First-principles data

BaSrPt2P2 (P-3m1)
functional: PBEsol
DOS near E$_{F}$ (about ±0.4 eV): 0.491 states/eV per atom

C$_{3}$Nb$_{2}$Ta (Cm, No. 8)
functional: LDA
DOS near E$_{F}$ (about ±0.4 eV): 0.758 states/eV per atom

NbRu$_{4}$Sc$_{2}$Ta (P4/mmm, No. 123), superlattice with 1/1 periodicity
functional: PBE
DOS near E$_{F}$ (about ±0.4 eV): 0.266 states/eV per atom

fcc Ir (Fm-3m)
functional: TPSS
DOS near E$_{F}$ (about ±0.4 eV): 0.981 states/eV per atom
direction-averaged ω$_{p}$: 10.38 eV
product of resistivity and electron mean free path, averaged over directions: 3.762 10⁻¹⁶ Ω m²
expt.: Ir (Fm-3m): product of resistivity and mean free path = 3.8 10⁻¹⁶ Ω m² (film, 295 K, by Fuchs' model, Fuchs-Sondheimer fit of resistivity against thickness)